Simulation summary

Task: estimate the PBEsol result for Gd3O3Sb (space group No. 12) (remark: not the ground state).
Answer: formation energy -2.9 eV per atom

Q: What does rVV10 give for C6H15N3O7 (space group P21) (at 1 GPa)?
A: The volume is 8 Å³ per atom.
Experimentally, C6H15N3O7 (P21) at ambient pressure has a volume of 8.83 Å³/atom (293 K, diffraction).